First-principles data

| Compound | Space group | System | Functional | Remark | Result | measured |
|---|---|---|---|---|---|---|
| Sc$_{2}$YN$_{3}$ | I4/mmm, tetragonal | - | PBE | - | electronic DOS in a window of about ±0.4 eV centered on the Fermi energy 0.039 states/eV per atom | - |
| SnTi$_{2}$ZrTe$_{8}$ | P2/m, monoclinic | - | LDA | - | electronic DOS in a window of about ±0.4 eV centered on the Fermi energy 0.518 states/eV per atom | - |
| B2 MgSc | Pm-3m | Cu substituting for Mg, 1 in 16 | r2SCAN+SOC | - | electronic DOS in a window of about ±0.4 eV centered on the Fermi energy 0.978 states/eV per atom | - |
| CoNi4Si10 | Immm | In substituting for Si (next to 2 Co, 2 Ni and 6 Si), 5% In | PBE | doubtful: the average over energy may be far from the value at the Fermi level itself, and can even change the other way | electronic DOS in a window of about ±0.4 eV centered on the Fermi energy 0.241 states/eV per atom | - |
| C49 HfSi2 | Cmcm | neutral O interstitial, 30-atom cell | LAK | - | electronic DOS in a window of about ±0.4 eV centered on the Fermi energy 0.225 states/eV per atom | - |
| AlB2-type hafnium diboride | - | lead incorporated on the hafnium sublattice (Pb$_{\mathrm{Hf}}$), Pb doping level: 25% | PBEsol | - | electronic DOS in a window of about ±0.4 eV centered on the Fermi energy 0.154 states/eV per atom | - |
| Pb$_{5}$SnLa$_{8}$ | I-4, tetragonal | - | PBEsol | - | electronic DOS in a window of about ±0.4 eV centered on the Fermi energy 0.694 states/eV per atom; formation energy referenced to the I-43d phases of La$_{4}$Pb$_{3}$ and La$_{4}$Sn$_{3}$ -0.048 meV per atom | - |
| Si$_{2}$CGe | R3m, rhombohedral | phosphorus incorporated on the germanium sublattice (P$_{\mathrm{Ge}}$), P doping level: 14.3% | GFN1-xTB (tight binding) | - | electronic DOS in a window of about ±0.4 eV centered on the Fermi energy 0.237 states/eV per atom | - |
| InCu3O2 | R-3m | - | PBEsol | - | electronic DOS in a window of about ±0.4 eV centered on the Fermi energy 0.112 states/eV per atom; G$_{VRH}$ 9.81 GPa; Young's modulus E in the Hill approximation 27.85 GPa; C11 76.61 GPa; C12 40.65 GPa; C13 51.19 GPa | - |
| IrRhO$_{4}$ | Pmn2$_{1}$, orthorhombic | - | PBEsol | - | electronic DOS in a window of about ±0.4 eV centered on the Fermi energy 0.509 states/eV per atom | - |
| iron (Fe) | Cmcm, orthorhombic | substitutional cobalt (Co$_{\mathrm{Fe}}$), 12.5% Co doping, +1.5% biaxial strain in the (10-10) plane | MS2 | doubtful | electronic DOS in a window of about ±0.4 eV centered on the Fermi energy 1.441 states/eV per atom | - |
| SnGe$_{5}$Si$_{2}$ | P3m1, trigonal | arsenic incorporated on the tin sublattice (As$_{\mathrm{Sn}}$), site fraction 1/4 | vdW-DF-cx | - | electronic DOS in a window of about ±0.4 eV centered on the Fermi energy 0.126 states/eV per atom | - |
| NbTa$_{2}$HfC$_{4}$ | Cmmm, orthorhombic | - | LDA+SOC | - | electronic DOS in a window of about ±0.4 eV centered on the Fermi energy 0.315 states/eV per atom | - |
| Pd$_{3}$W$_{3}$Si$_{2}$Ge | P-6, hexagonal | - | r²SCAN | - | electronic DOS in a window of about ±0.4 eV centered on the Fermi energy 0.574 states/eV per atom | - |
| Ir$_{2}$MoZrSi$_{2}$ | Pmn2$_{1}$, orthorhombic | - | PBEsol | - | electronic DOS in a window of about ±0.4 eV centered on the Fermi energy 0.570 states/eV per atom | - |
| TaMoSe4 | P-6m2 | neutral Se vacancy (next to 3 Ta), 24-atom cell | r2SCAN+D3(BJ) | doubtful: the average over energy may be far from the value at the Fermi level itself, and can even change the other way | electronic DOS in a window of about ±0.4 eV centered on the Fermi energy 0.308 states/eV per atom | - |
| LiMnAs | P4/nmm | - | RPBE | - | electronic DOS in a window of about ±0.4 eV centered on the Fermi energy 0.162 states/eV per atom; largest local magnetic moment (spin contribution) 3.511 Bohr magnetons | ordered moment = 3.72 μB (for Mn, at 1.6 K, by neutron diffraction, on a powder) |
| YMg$_{4}$Ca | F-43m, cubic | cadmium incorporated on the magnesium sublattice (Cd$_{\mathrm{Mg}}$), site fraction 1/16 | PBEsol | - | electronic DOS in a window of about ±0.4 eV centered on the Fermi energy 0.791 states/eV per atom | - |
| Pd3Au2Ag | Amm2 | - | PBEsol | - | electronic DOS in a window of about ±0.4 eV centered on the Fermi energy 0.597 states/eV per atom | - |
| hexagonal vanadium diboride | - | neutral vanadium-site vacancy (v$_{\mathrm{V}}$), supercell size: 24 atoms | SCAN | - | electronic DOS in a window of about ±0.4 eV centered on the Fermi energy 0.307 states/eV per atom | - |
| Ti$_{2}$SSe$_{3}$ | P3m1, trigonal | neutral sulfur-site vacancy (V$_{\mathrm{S}}$), supercell size: 24 atoms | PBE+D3(BJ) | doubtful | electronic DOS in a window of about ±0.4 eV centered on the Fermi energy 0.477 states/eV per atom | - |
| In$_{2}$PAs | R-3m, rhombohedral | silicon incorporated on the arsenic sublattice (Si$_{\mathrm{As}}$), Si doping level: 14.3% | LDA | - | electronic DOS in a window of about ±0.4 eV centered on the Fermi energy 0.482 states/eV per atom | - |
| SnGeSi | P3m1 | neutral Si vacancy (next to 3 Ge and 1 Sn), 24-atom cell | PBE | - | electronic DOS in a window of about ±0.4 eV centered on the Fermi energy 0.162 states/eV per atom | - |
| NbSn2S4Se2 | P3m1 | neutral S-on-Se antisite (next to 3 Nb), 36-atom cell | optB86b-vdW | - | electronic DOS in a window of about ±0.4 eV centered on the Fermi energy 0.261 states/eV per atom | - |